In experiments on InSb (F-43m), the Knoop hardness is 2.2 GPa, the longitudinal speed of sound is 3.4 km/s, the transverse speed of sound is 1.91 km/s (293 K) and the Debye temperature is 200 K (zincblende, from elastic constants). Calculations on zinc-blende InSb with vdW-DF2 yield a Vickers hardness (empirical model) of 2.180 GPa, a polycrystalline longitudinal sound velocity of 3.075 km s⁻¹, a polycrystalline shear wave velocity of 1.730 km s⁻¹ and a θ_D from the mean sound velocity of 166.6 K.
With rev-vdW-DF2, we obtain for PbTiCSe in R3m (+1.5% biaxial strain in the (0001) plane, other dimensions held) a strain-induced change in total energy of 2.483 meV per atom and an average in-plane stress (tensile positive) of 1.131 GPa.
Calculations on rhombohedral VW2N3 in R32 (biaxially strained by -2.4% in the (0001) plane) with DFT (LDA) yield a cell length a of 4.744 Å, a c lattice constant of 16.79 Å, a calculated density of 14.02 g/cm^3, an average nearest-neighbor distance of 2.086 Å, a shortest V nearest-neighbour distance of 2.072 Å and a longest V bond length in the first coordination shell of 2.085 Å.
Calculations on trigonal ordered In0.5Ga0.5N in P3m1 (+2.4% uniaxial strain parallel to [0001]) with PET-OMAD-S+D3(BJ) (machine-learned potential) yield a lowest ω_opt(Γ) (< 0 if imaginary) of 100.5 cm-1.
Calculations on monoclinic Mn3WSb4 in P2/m with DFT-PBEsol yield a magnetic moment of 0.97 Bohr magnetons per atom.
Calculations on CuSnO2 in Imma with DFT-PBE (remark: not the ground state) yield a volume per atom of 19.0 Å³/atom.
With DFT-PBEsol, we obtain for orthorhombic Ir5NiGe3Si3 in Imm2 (at the lattice parameters of Co5NiGe3Si3) a density of states N(E) averaged over approximately E_F ± 0.4 eV of 0.522 states/eV per atom.
With DFT-PBEsol, we obtain for cubic IrSi2 in Fm-3m (+1.2% uniaxial strain parallel to [001]) a volume per atom of 15.3 Å³/atom.
With DFT (r2SCAN), we obtain for trigonal ordered Si0.5Sn0.5 in P-3m1 a density of states N(E) averaged over approximately E_F ± 0.2 eV of 0.260 states/eV per atom.
Experiment gives unstrained KBr (Fm-3m) a band gap of 7.4 eV. With HSE06@PBE, we obtain for KBr in Fm-3m (on the lattice of KCl) a computed VBM–CBM gap of 5.96 eV.
With EAM (force field), we obtain for orthorhombic AgAu2 in Immm (biaxially strained by -3% in the (001) plane) a strain-induced change in total energy of 17.49 meV per atom and an average in-plane stress (tensile positive) of -5.336 GPa.
With DFT-PBEsol, we obtain for orthorhombic Ba3B2As4 in P2_12_12_1 (biaxially strained by -2% in the (010) plane) a volume per atom of 29.4 Å³/atom.